DFT results

At the PBEsol level, open-framework silicon (Si24) (Cmcm) shows a lattice constant a of 3.822 Å, a lattice constant b of 10.70 Å and a lattice constant c of 12.66 Å. In experiments on Si (Cmcm), a = 3.818, b = 10.692, c = 12.637 Å (powder X-ray diffraction, on the paper's own axes). At the PBEsol level, a C substitutional on B in B1 Ir3 Li3 Zr2 (R3m) (1 in 4) shows a lattice constant a of 5.684 Å, a lattice constant c of 13.19 Å, a mean distance from the doped site to its 6 nearest neighbours of 2.054 Å and a change in volume per atom of -0.515 %.